{"formula": "NbBO4", "sg": "I41/amd", "case": "temperature: 300", "xc": "Boltzmann equation in PET-MAD, on a structure that the potential relaxed and DFT didn't", "mean lattice thermal conductivity at 300 K by the Boltzmann equation in a learned potential [W/(m K)]": 34.42, "lattice thermal conductivity in its best direction at 300 K by the Boltzmann equation in a learned potential [W/(m K)]": 43.05, "lattice thermal conductivity in its worst direction at 300 K by the Boltzmann equation in a learned potential [W/(m K)]": 30.11, "ratio of the best direction's lattice thermal conductivity to the worst's at 300 K by the Boltzmann equation in a learned potential": 1.43, "mean lattice thermal conductivity with one isotope of each element at 300 K by the Boltzmann equation in a learned potential [W/(m K)]": 34.59, "mean width of the phonons, as a share of their frequency, at 300 K by the Boltzmann equation in a learned potential [%]": 0.70}
{"formula": "calcium-ferrite-type CaCo2O4", "case": "temperature: 300", "xc": "Boltzmann equation in PET-MAD, on a structure that the potential relaxed and DFT didn't", "mean lattice thermal conductivity at 300 K by the Boltzmann equation in a learned potential [W/(m K)]": 27.88, "lattice thermal conductivity in its best direction at 300 K by the Boltzmann equation in a learned potential [W/(m K)]": 47.04, "lattice thermal conductivity in its worst direction at 300 K by the Boltzmann equation in a learned potential [W/(m K)]": 16.98, "ratio of the best direction's lattice thermal conductivity to the worst's at 300 K by the Boltzmann equation in a learned potential": 2.77, "mean lattice thermal conductivity with one isotope of each element at 300 K by the Boltzmann equation in a learned potential [W/(m K)]": 28.19, "mean width of the phonons, as a share of their frequency, at 300 K by the Boltzmann equation in a learned potential [%]": 0.60}
{"formula": "ordered AgAlTe0.5S1.5", "sg": "C2", "case": "temperature: 300", "xc": "Boltzmann equation in PET-MAD, on a structure that the potential relaxed and DFT didn't", "mean lattice thermal conductivity at 300 K by the Boltzmann equation in a learned potential [W/(m K)]": 0.879, "lattice thermal conductivity in its best direction at 300 K by the Boltzmann equation in a learned potential [W/(m K)]": 1.00, "lattice thermal conductivity in its worst direction at 300 K by the Boltzmann equation in a learned potential [W/(m K)]": 0.78, "ratio of the best direction's lattice thermal conductivity to the worst's at 300 K by the Boltzmann equation in a learned potential": 1.28, "mean lattice thermal conductivity with one isotope of each element at 300 K by the Boltzmann equation in a learned potential [W/(m K)]": 0.88, "mean width of the phonons, as a share of their frequency, at 300 K by the Boltzmann equation in a learned potential [%]": 4.20}
{"formula": "Sr2Co(SeO3)3", "sg": "P-1", "case": "temperature: 300", "xc": "Boltzmann equation in PET-OMat, on a structure that the potential relaxed and DFT didn't", "remark": "without scattering by spins", "mean lattice thermal conductivity at 300 K by the Boltzmann equation in a learned potential [W/(m K)]": 0.85, "lattice thermal conductivity in its best direction at 300 K by the Boltzmann equation in a learned potential [W/(m K)]": 1.03, "lattice thermal conductivity in its worst direction at 300 K by the Boltzmann equation in a learned potential [W/(m K)]": 0.72, "ratio of the best direction's lattice thermal conductivity to the worst's at 300 K by the Boltzmann equation in a learned potential": 1.42, "mean lattice thermal conductivity with one isotope of each element at 300 K by the Boltzmann equation in a learned potential [W/(m K)]": 0.86, "lattice thermal conductivity along a at 300 K by the Boltzmann equation in a learned potential [W/(m K)]": 0.80}
{"formula": "boron trioxide-II", "case": "temperature: 300, grain: 20", "lab value": "B2O3 (amorphous): thermal conductivity 0.58 W/(m K) (300 K)", "xc": "Boltzmann equation in PET-MAD, on a structure that the potential relaxed and DFT didn't", "mean lattice thermal conductivity at 300 K by the Boltzmann equation in a learned potential [W/(m K)]": 104.10, "lattice thermal conductivity in its best direction at 300 K by the Boltzmann equation in a learned potential [W/(m K)]": 111.78, "lattice thermal conductivity in its worst direction at 300 K by the Boltzmann equation in a learned potential [W/(m K)]": 96.89, "ratio of the best direction's lattice thermal conductivity to the worst's at 300 K by the Boltzmann equation in a learned potential": 1.15, "mean lattice thermal conductivity with one isotope of each element at 300 K by the Boltzmann equation in a learned potential [W/(m K)]": 106.80, "mean width of the phonons, as a share of their frequency, at 300 K by the Boltzmann equation in a learned potential [%]": 0.36}
{"formula": "Mg4VO5", "sg": "C2/m", "case": "temperature: 300", "xc": "Boltzmann equation in PET-OMat, on a structure that the potential relaxed and DFT didn't", "remark": "without scattering by spins", "mean lattice thermal conductivity at 300 K by the Boltzmann equation in a learned potential [W/(m K)]": 20.34, "lattice thermal conductivity in its best direction at 300 K by the Boltzmann equation in a learned potential [W/(m K)]": 25.17, "lattice thermal conductivity in its worst direction at 300 K by the Boltzmann equation in a learned potential [W/(m K)]": 15.55, "ratio of the best direction's lattice thermal conductivity to the worst's at 300 K by the Boltzmann equation in a learned potential": 1.62, "mean lattice thermal conductivity with one isotope of each element at 300 K by the Boltzmann equation in a learned potential [W/(m K)]": 21.25, "lattice thermal conductivity along a at 300 K by the Boltzmann equation in a learned potential [W/(m K)]": 19.88}
{"formula": "Cu2ZnSnS4", "sg": "Pmn21", "case": "temperature: 300", "lab value": "Cu2ZnSnS4 (I-4): thermal conductivity 5.1 W/(m K) (single crystal, 295 K, 3-omega method)", "xc": "Boltzmann equation in PET-MAD, on a structure that the potential relaxed and DFT didn't", "mean lattice thermal conductivity at 300 K by the Boltzmann equation in a learned potential [W/(m K)]": 7.34, "lattice thermal conductivity in its best direction at 300 K by the Boltzmann equation in a learned potential [W/(m K)]": 7.38, "lattice thermal conductivity in its worst direction at 300 K by the Boltzmann equation in a learned potential [W/(m K)]": 7.31, "ratio of the best direction's lattice thermal conductivity to the worst's at 300 K by the Boltzmann equation in a learned potential": 1.01, "mean lattice thermal conductivity with one isotope of each element at 300 K by the Boltzmann equation in a learned potential [W/(m K)]": 7.43, "mean width of the phonons, as a share of their frequency, at 300 K by the Boltzmann equation in a learned potential [%]": 2.40}
{"formula": "SrCa2CdO4", "sg": "Cmmm", "case": "temperature: 300", "xc": "Boltzmann equation in PET-MAD, on a structure that the potential relaxed and DFT didn't", "mean lattice thermal conductivity at 300 K by the Boltzmann equation in a learned potential [W/(m K)]": 6.83, "lattice thermal conductivity in its best direction at 300 K by the Boltzmann equation in a learned potential [W/(m K)]": 7.71, "lattice thermal conductivity in its worst direction at 300 K by the Boltzmann equation in a learned potential [W/(m K)]": 6.39, "ratio of the best direction's lattice thermal conductivity to the worst's at 300 K by the Boltzmann equation in a learned potential": 1.21, "mean lattice thermal conductivity with one isotope of each element at 300 K by the Boltzmann equation in a learned potential [W/(m K)]": 6.89, "mean width of the phonons, as a share of their frequency, at 300 K by the Boltzmann equation in a learned potential [%]": 3.18}
{"formula": "Ca2ZnSe3", "sg": "Cc", "case": "temperature: 300", "xc": "Boltzmann equation in PET-MAD, on a structure that the potential relaxed and DFT didn't", "mean lattice thermal conductivity at 300 K by the Boltzmann equation in a learned potential [W/(m K)]": 1.92, "lattice thermal conductivity in its best direction at 300 K by the Boltzmann equation in a learned potential [W/(m K)]": 2.45, "lattice thermal conductivity in its worst direction at 300 K by the Boltzmann equation in a learned potential [W/(m K)]": 1.53, "ratio of the best direction's lattice thermal conductivity to the worst's at 300 K by the Boltzmann equation in a learned potential": 1.60, "mean lattice thermal conductivity with one isotope of each element at 300 K by the Boltzmann equation in a learned potential [W/(m K)]": 1.95, "mean width of the phonons, as a share of their frequency, at 300 K by the Boltzmann equation in a learned potential [%]": 1.97}
{"formula": "scheelite-type SrMoO4", "sg": "I41/a", "case": "temperature: 300", "lab value": "thermal conductivity 4.2 W/(m K) (in the basal plane, 300 K)", "xc": "Boltzmann equation in PET-MAD, on a structure that the potential relaxed and DFT didn't", "mean lattice thermal conductivity at 300 K by the Boltzmann equation in a learned potential [W/(m K)]": 3.77, "lattice thermal conductivity in its best direction at 300 K by the Boltzmann equation in a learned potential [W/(m K)]": 4.07, "lattice thermal conductivity in its worst direction at 300 K by the Boltzmann equation in a learned potential [W/(m K)]": 3.17, "ratio of the best direction's lattice thermal conductivity to the worst's at 300 K by the Boltzmann equation in a learned potential": 1.28, "mean lattice thermal conductivity with one isotope of each element at 300 K by the Boltzmann equation in a learned potential [W/(m K)]": 3.85, "mean width of the phonons, as a share of their frequency, at 300 K by the Boltzmann equation in a learned potential [%]": 2.21}
{"formula": "AuTaO4", "sg": "P-1", "case": "temperature: 300, grain: 20", "xc": "Boltzmann equation in PET-OMat, on a structure that the potential relaxed and DFT didn't", "mean lattice thermal conductivity at 300 K by the Boltzmann equation in a learned potential [W/(m K)]": 12.81, "lattice thermal conductivity in its best direction at 300 K by the Boltzmann equation in a learned potential [W/(m K)]": 17.95, "lattice thermal conductivity in its worst direction at 300 K by the Boltzmann equation in a learned potential [W/(m K)]": 5.11, "ratio of the best direction's lattice thermal conductivity to the worst's at 300 K by the Boltzmann equation in a learned potential": 3.52, "mean lattice thermal conductivity with one isotope of each element at 300 K by the Boltzmann equation in a learned potential [W/(m K)]": 12.81, "mean width of the phonons, as a share of their frequency, at 300 K by the Boltzmann equation in a learned potential [%]": 1.14}
{"formula": "MgSiN2 (magnesium silicon nitride)", "sg": "Pna21", "case": "temperature: 300", "xc": "Boltzmann equation in PET-MAD, on a structure that the potential relaxed and DFT didn't", "mean lattice thermal conductivity at 300 K by the Boltzmann equation in a learned potential [W/(m K)]": 50.17, "lattice thermal conductivity in its best direction at 300 K by the Boltzmann equation in a learned potential [W/(m K)]": 51.86, "lattice thermal conductivity in its worst direction at 300 K by the Boltzmann equation in a learned potential [W/(m K)]": 47.51, "ratio of the best direction's lattice thermal conductivity to the worst's at 300 K by the Boltzmann equation in a learned potential": 1.09, "mean lattice thermal conductivity with one isotope of each element at 300 K by the Boltzmann equation in a learned potential [W/(m K)]": 52.26, "mean width of the phonons, as a share of their frequency, at 300 K by the Boltzmann equation in a learned potential [%]": 0.46}
{"formula": "CdGeAs2", "sg": "I-42d", "case": "temperature: 300", "lab value": "thermal conductivity 4.8 W/(m K) (chalcopyrite, 300 K)", "xc": "Boltzmann equation in PET-MAD, on a structure that the potential relaxed and DFT didn't", "mean lattice thermal conductivity at 300 K by the Boltzmann equation in a learned potential [W/(m K)]": 8.31, "lattice thermal conductivity in its best direction at 300 K by the Boltzmann equation in a learned potential [W/(m K)]": 8.45, "lattice thermal conductivity in its worst direction at 300 K by the Boltzmann equation in a learned potential [W/(m K)]": 8.24, "ratio of the best direction's lattice thermal conductivity to the worst's at 300 K by the Boltzmann equation in a learned potential": 1.03, "mean lattice thermal conductivity with one isotope of each element at 300 K by the Boltzmann equation in a learned potential [W/(m K)]": 8.41, "mean width of the phonons, as a share of their frequency, at 300 K by the Boltzmann equation in a learned potential [%]": 1.20}
{"formula": "ordered AgGaSe0.5S1.5", "sg": "C2", "case": "temperature: 300", "xc": "Boltzmann equation in PET-MAD, on a structure that the potential relaxed and DFT didn't", "mean lattice thermal conductivity at 300 K by the Boltzmann equation in a learned potential [W/(m K)]": 0.646, "lattice thermal conductivity in its best direction at 300 K by the Boltzmann equation in a learned potential [W/(m K)]": 0.69, "lattice thermal conductivity in its worst direction at 300 K by the Boltzmann equation in a learned potential [W/(m K)]": 0.58, "ratio of the best direction's lattice thermal conductivity to the worst's at 300 K by the Boltzmann equation in a learned potential": 1.18, "mean lattice thermal conductivity with one isotope of each element at 300 K by the Boltzmann equation in a learned potential [W/(m K)]": 0.65, "mean width of the phonons, as a share of their frequency, at 300 K by the Boltzmann equation in a learned potential [%]": 4.89}
{"formula": "Bi4O7", "sg": "P-1", "case": "temperature: 300", "xc": "Boltzmann equation in PET-MAD, on a structure that the potential relaxed and DFT didn't", "mean lattice thermal conductivity at 300 K by the Boltzmann equation in a learned potential [W/(m K)]": 1.05, "lattice thermal conductivity in its best direction at 300 K by the Boltzmann equation in a learned potential [W/(m K)]": 1.35, "lattice thermal conductivity in its worst direction at 300 K by the Boltzmann equation in a learned potential [W/(m K)]": 0.79, "ratio of the best direction's lattice thermal conductivity to the worst's at 300 K by the Boltzmann equation in a learned potential": 1.71, "mean lattice thermal conductivity with one isotope of each element at 300 K by the Boltzmann equation in a learned potential [W/(m K)]": 1.05, "mean width of the phonons, as a share of their frequency, at 300 K by the Boltzmann equation in a learned potential [%]": 6.73}
{"formula": "InAsO3", "sg": "Pnma", "case": "temperature: 300", "xc": "Boltzmann equation in PET-MAD, on a structure that the potential relaxed and DFT didn't", "mean lattice thermal conductivity at 300 K by the Boltzmann equation in a learned potential [W/(m K)]": 9.11, "lattice thermal conductivity in its best direction at 300 K by the Boltzmann equation in a learned potential [W/(m K)]": 9.82, "lattice thermal conductivity in its worst direction at 300 K by the Boltzmann equation in a learned potential [W/(m K)]": 7.91, "ratio of the best direction's lattice thermal conductivity to the worst's at 300 K by the Boltzmann equation in a learned potential": 1.24, "mean lattice thermal conductivity with one isotope of each element at 300 K by the Boltzmann equation in a learned potential [W/(m K)]": 9.11, "mean width of the phonons, as a share of their frequency, at 300 K by the Boltzmann equation in a learned potential [%]": 1.73}
{"formula": "LuYO2(O2)", "sg": "Cm", "case": "temperature: 300", "xc": "Boltzmann equation in PET-MAD, on a structure that the potential relaxed and DFT didn't", "mean lattice thermal conductivity at 300 K by the Boltzmann equation in a learned potential [W/(m K)]": 12.68, "lattice thermal conductivity in its best direction at 300 K by the Boltzmann equation in a learned potential [W/(m K)]": 14.40, "lattice thermal conductivity in its worst direction at 300 K by the Boltzmann equation in a learned potential [W/(m K)]": 9.92, "ratio of the best direction's lattice thermal conductivity to the worst's at 300 K by the Boltzmann equation in a learned potential": 1.45, "mean lattice thermal conductivity with one isotope of each element at 300 K by the Boltzmann equation in a learned potential [W/(m K)]": 12.69, "mean width of the phonons, as a share of their frequency, at 300 K by the Boltzmann equation in a learned potential [%]": 1.41}
{"formula": "stannite-type Cu2CdSiTe4", "case": "temperature: 300", "xc": "Boltzmann equation in PET-MAD, on a structure that the potential relaxed and DFT didn't", "mean lattice thermal conductivity at 300 K by the Boltzmann equation in a learned potential [W/(m K)]": 5.33, "lattice thermal conductivity in its best direction at 300 K by the Boltzmann equation in a learned potential [W/(m K)]": 5.53, "lattice thermal conductivity in its worst direction at 300 K by the Boltzmann equation in a learned potential [W/(m K)]": 4.95, "ratio of the best direction's lattice thermal conductivity to the worst's at 300 K by the Boltzmann equation in a learned potential": 1.12, "mean lattice thermal conductivity with one isotope of each element at 300 K by the Boltzmann equation in a learned potential [W/(m K)]": 5.42, "mean width of the phonons, as a share of their frequency, at 300 K by the Boltzmann equation in a learned potential [%]": 1.33}
{"formula": "ordered Ga0.8Al0.2Sb", "sg": "Imm2", "case": "temperature: 300", "xc": "Boltzmann equation in PET-MAD, on a structure that the potential relaxed and DFT didn't", "mean lattice thermal conductivity at 300 K by the Boltzmann equation in a learned potential [W/(m K)]": 35.46, "lattice thermal conductivity in its best direction at 300 K by the Boltzmann equation in a learned potential [W/(m K)]": 39.54, "lattice thermal conductivity in its worst direction at 300 K by the Boltzmann equation in a learned potential [W/(m K)]": 30.55, "ratio of the best direction's lattice thermal conductivity to the worst's at 300 K by the Boltzmann equation in a learned potential": 1.29, "mean lattice thermal conductivity with one isotope of each element at 300 K by the Boltzmann equation in a learned potential [W/(m K)]": 36.07, "mean width of the phonons, as a share of their frequency, at 300 K by the Boltzmann equation in a learned potential [%]": 0.65}
{"formula": "SnW2O8", "sg": "P2/c", "case": "temperature: 300", "xc": "Boltzmann equation in PET-MAD, on a structure that the potential relaxed and DFT didn't", "mean lattice thermal conductivity at 300 K by the Boltzmann equation in a learned potential [W/(m K)]": 7.98, "lattice thermal conductivity in its best direction at 300 K by the Boltzmann equation in a learned potential [W/(m K)]": 9.17, "lattice thermal conductivity in its worst direction at 300 K by the Boltzmann equation in a learned potential [W/(m K)]": 7.02, "ratio of the best direction's lattice thermal conductivity to the worst's at 300 K by the Boltzmann equation in a learned potential": 1.31, "mean lattice thermal conductivity with one isotope of each element at 300 K by the Boltzmann equation in a learned potential [W/(m K)]": 8.03, "mean width of the phonons, as a share of their frequency, at 300 K by the Boltzmann equation in a learned potential [%]": 1.35}
{"formula": "La3GaSe6", "sg": "Cmc21", "case": "temperature: 300", "xc": "Boltzmann equation in PET-MAD, on a structure that the potential relaxed and DFT didn't", "mean lattice thermal conductivity at 300 K by the Boltzmann equation in a learned potential [W/(m K)]": 1.62, "lattice thermal conductivity in its best direction at 300 K by the Boltzmann equation in a learned potential [W/(m K)]": 1.82, "lattice thermal conductivity in its worst direction at 300 K by the Boltzmann equation in a learned potential [W/(m K)]": 1.38, "ratio of the best direction's lattice thermal conductivity to the worst's at 300 K by the Boltzmann equation in a learned potential": 1.32, "mean lattice thermal conductivity with one isotope of each element at 300 K by the Boltzmann equation in a learned potential [W/(m K)]": 1.63, "mean width of the phonons, as a share of their frequency, at 300 K by the Boltzmann equation in a learned potential [%]": 1.69}
{"formula": "Ca2MnO3", "sg": "P-3m1", "case": "temperature: 300", "xc": "Boltzmann equation in PET-OMat, on a structure that the potential relaxed and DFT didn't", "mean lattice thermal conductivity at 300 K by the Boltzmann equation in a learned potential [W/(m K)]": 7.06, "lattice thermal conductivity in its best direction at 300 K by the Boltzmann equation in a learned potential [W/(m K)]": 7.64, "lattice thermal conductivity in its worst direction at 300 K by the Boltzmann equation in a learned potential [W/(m K)]": 5.90, "ratio of the best direction's lattice thermal conductivity to the worst's at 300 K by the Boltzmann equation in a learned potential": 1.30, "mean lattice thermal conductivity with one isotope of each element at 300 K by the Boltzmann equation in a learned potential [W/(m K)]": 7.13, "mean width of the phonons, as a share of their frequency, at 300 K by the Boltzmann equation in a learned potential [%]": 3.36}
{"formula": "Cu2SiS3", "sg": "Cc", "case": "temperature: 300", "lab value": "thermal conductivity 1.2 W/(m K) (low-temperature allotrope, polycrystal, 298 K)", "xc": "Boltzmann equation in PET-MAD, on a structure that the potential relaxed and DFT didn't", "mean lattice thermal conductivity at 300 K by the Boltzmann equation in a learned potential [W/(m K)]": 2.83, "lattice thermal conductivity in its best direction at 300 K by the Boltzmann equation in a learned potential [W/(m K)]": 3.32, "lattice thermal conductivity in its worst direction at 300 K by the Boltzmann equation in a learned potential [W/(m K)]": 2.28, "ratio of the best direction's lattice thermal conductivity to the worst's at 300 K by the Boltzmann equation in a learned potential": 1.46, "mean lattice thermal conductivity with one isotope of each element at 300 K by the Boltzmann equation in a learned potential [W/(m K)]": 2.84, "mean width of the phonons, as a share of their frequency, at 300 K by the Boltzmann equation in a learned potential [%]": 4.74}
{"formula": "MnAs2O6", "sg": "P-31m", "case": "temperature: 300", "xc": "Boltzmann equation in PET-OMat, on a structure that the potential relaxed and DFT didn't", "remark": "without scattering by spins", "mean lattice thermal conductivity at 300 K by the Boltzmann equation in a learned potential [W/(m K)]": 10.67, "lattice thermal conductivity in its best direction at 300 K by the Boltzmann equation in a learned potential [W/(m K)]": 13.29, "lattice thermal conductivity in its worst direction at 300 K by the Boltzmann equation in a learned potential [W/(m K)]": 5.45, "ratio of the best direction's lattice thermal conductivity to the worst's at 300 K by the Boltzmann equation in a learned potential": 2.44, "mean lattice thermal conductivity with one isotope of each element at 300 K by the Boltzmann equation in a learned potential [W/(m K)]": 10.69, "lattice thermal conductivity along a at 300 K by the Boltzmann equation in a learned potential [W/(m K)]": 13.29}
{"formula": "In2TeO6 (indium tellurate)", "sg": "P42/mnm", "case": "temperature: 300", "xc": "Boltzmann equation in PET-MAD, on a structure that the potential relaxed and DFT didn't", "mean lattice thermal conductivity at 300 K by the Boltzmann equation in a learned potential [W/(m K)]": 16.65, "lattice thermal conductivity in its best direction at 300 K by the Boltzmann equation in a learned potential [W/(m K)]": 18.09, "lattice thermal conductivity in its worst direction at 300 K by the Boltzmann equation in a learned potential [W/(m K)]": 13.78, "ratio of the best direction's lattice thermal conductivity to the worst's at 300 K by the Boltzmann equation in a learned potential": 1.31, "mean lattice thermal conductivity with one isotope of each element at 300 K by the Boltzmann equation in a learned potential [W/(m K)]": 16.76, "mean width of the phonons, as a share of their frequency, at 300 K by the Boltzmann equation in a learned potential [%]": 1.10}
{"formula": "CaVO2", "sg": "R-3m", "case": "temperature: 300", "xc": "Boltzmann equation in PET-OMat, on a structure that the potential relaxed and DFT didn't", "remark": "without scattering by spins", "mean lattice thermal conductivity at 300 K by the Boltzmann equation in a learned potential [W/(m K)]": 21.41, "lattice thermal conductivity in its best direction at 300 K by the Boltzmann equation in a learned potential [W/(m K)]": 23.18, "lattice thermal conductivity in its worst direction at 300 K by the Boltzmann equation in a learned potential [W/(m K)]": 17.86, "ratio of the best direction's lattice thermal conductivity to the worst's at 300 K by the Boltzmann equation in a learned potential": 1.30, "mean lattice thermal conductivity with one isotope of each element at 300 K by the Boltzmann equation in a learned potential [W/(m K)]": 21.88, "lattice thermal conductivity along a at 300 K by the Boltzmann equation in a learned potential [W/(m K)]": 23.18}
{"formula": "AgZnGaSe3", "sg": "Cm", "case": "temperature: 300", "xc": "Boltzmann equation in PET-MAD, on a structure that the potential relaxed and DFT didn't", "mean lattice thermal conductivity at 300 K by the Boltzmann equation in a learned potential [W/(m K)]": 2.39, "lattice thermal conductivity in its best direction at 300 K by the Boltzmann equation in a learned potential [W/(m K)]": 2.57, "lattice thermal conductivity in its worst direction at 300 K by the Boltzmann equation in a learned potential [W/(m K)]": 2.17, "ratio of the best direction's lattice thermal conductivity to the worst's at 300 K by the Boltzmann equation in a learned potential": 1.18, "mean lattice thermal conductivity with one isotope of each element at 300 K by the Boltzmann equation in a learned potential [W/(m K)]": 2.41, "mean width of the phonons, as a share of their frequency, at 300 K by the Boltzmann equation in a learned potential [%]": 2.97}
{"formula": "CaTe (calcium telluride)", "sg": "Fm-3m", "case": "temperature: 300", "xc": "Boltzmann equation in PET-MAD, on a structure that the potential relaxed and DFT didn't", "mean lattice thermal conductivity at 300 K by the Boltzmann equation in a learned potential [W/(m K)]": 8.36, "lattice thermal conductivity in its best direction at 300 K by the Boltzmann equation in a learned potential [W/(m K)]": 8.36, "lattice thermal conductivity in its worst direction at 300 K by the Boltzmann equation in a learned potential [W/(m K)]": 8.36, "ratio of the best direction's lattice thermal conductivity to the worst's at 300 K by the Boltzmann equation in a learned potential": 1.00, "mean lattice thermal conductivity with one isotope of each element at 300 K by the Boltzmann equation in a learned potential [W/(m K)]": 8.65, "mean width of the phonons, as a share of their frequency, at 300 K by the Boltzmann equation in a learned potential [%]": 1.69}
{"formula": "Ga2VO4", "sg": "P4122", "case": "temperature: 300, grain: 50", "xc": "Boltzmann equation in PET-OMat, on a structure that the potential relaxed and DFT didn't", "remark": "without scattering by spins", "mean lattice thermal conductivity at 300 K by the Boltzmann equation in a learned potential [W/(m K)]": 17.89, "lattice thermal conductivity in its best direction at 300 K by the Boltzmann equation in a learned potential [W/(m K)]": 18.52, "lattice thermal conductivity in its worst direction at 300 K by the Boltzmann equation in a learned potential [W/(m K)]": 17.57, "ratio of the best direction's lattice thermal conductivity to the worst's at 300 K by the Boltzmann equation in a learned potential": 1.05, "mean lattice thermal conductivity with one isotope of each element at 300 K by the Boltzmann equation in a learned potential [W/(m K)]": 18.02, "lattice thermal conductivity along a at 300 K by the Boltzmann equation in a learned potential [W/(m K)]": 17.57}
{"formula": "ZrTe4", "sg": "P4/mcc", "case": "temperature: 300, grain: 50", "xc": "Boltzmann equation in PET-MAD, on a structure that the potential relaxed and DFT didn't", "remark": "without scattering by electrons; metallic, and in good metals electrons carry most of the heat; the lattice part leaves out scattering by electrons, so may be too high", "mean lattice thermal conductivity at 300 K by the Boltzmann equation in a learned potential [W/(m K)]": 4.25, "lattice thermal conductivity in its best direction at 300 K by the Boltzmann equation in a learned potential [W/(m K)]": 5.84, "lattice thermal conductivity in its worst direction at 300 K by the Boltzmann equation in a learned potential [W/(m K)]": 3.46, "ratio of the best direction's lattice thermal conductivity to the worst's at 300 K by the Boltzmann equation in a learned potential": 1.69, "mean lattice thermal conductivity with one isotope of each element at 300 K by the Boltzmann equation in a learned potential [W/(m K)]": 4.32, "lattice thermal conductivity along a at 300 K by the Boltzmann equation in a learned potential [W/(m K)]": 3.46}
{"formula": "VCoB3", "sg": "Cmcm", "case": "temperature: 300", "xc": "Boltzmann equation in PET-MAD, on a structure that the potential relaxed and DFT didn't", "remark": "without scattering by electrons; metallic, and in good metals electrons carry most of the heat; the lattice part leaves out scattering by electrons, so may be too high", "mean lattice thermal conductivity at 300 K by the Boltzmann equation in a learned potential [W/(m K)]": 35.89, "lattice thermal conductivity in its best direction at 300 K by the Boltzmann equation in a learned potential [W/(m K)]": 40.63, "lattice thermal conductivity in its worst direction at 300 K by the Boltzmann equation in a learned potential [W/(m K)]": 30.10, "ratio of the best direction's lattice thermal conductivity to the worst's at 300 K by the Boltzmann equation in a learned potential": 1.35, "mean lattice thermal conductivity with one isotope of each element at 300 K by the Boltzmann equation in a learned potential [W/(m K)]": 36.53, "lattice thermal conductivity along a at 300 K by the Boltzmann equation in a learned potential [W/(m K)]": 40.63}
{"formula": "Gd3YO6", "sg": "R-3", "case": "temperature: 300", "xc": "Boltzmann equation in PET-OMat, on a structure that the potential relaxed and DFT didn't", "remark": "without scattering by spins", "mean lattice thermal conductivity at 300 K by the Boltzmann equation in a learned potential [W/(m K)]": 7.56, "lattice thermal conductivity in its best direction at 300 K by the Boltzmann equation in a learned potential [W/(m K)]": 7.74, "lattice thermal conductivity in its worst direction at 300 K by the Boltzmann equation in a learned potential [W/(m K)]": 7.20, "ratio of the best direction's lattice thermal conductivity to the worst's at 300 K by the Boltzmann equation in a learned potential": 1.08, "mean lattice thermal conductivity with one isotope of each element at 300 K by the Boltzmann equation in a learned potential [W/(m K)]": 7.59, "lattice thermal conductivity along a at 300 K by the Boltzmann equation in a learned potential [W/(m K)]": 7.74}